Computed values

DFT (LDA) predicts that orthorhombic Sc2InAl3N6 (Amm2) (remark: doubtful: it includes the strain energy of another functional's geometry) has an E_f of -1.38 eV atom⁻¹. DFT-r2SCAN gives cubic K2NaAlF6 (Fm-3m) (+2% (111) biaxial strain, out-of-plane dimension fixed) (remark: without LO-TO splitting) a maximum zone-center phonon frequency (no LO-TO splitting) of 572 cm⁻¹. Experimentally, unstrained K2NaAlF6 (Fm-3m) has a highest zone-centre phonon of 590 cm⁻¹ (infrared band).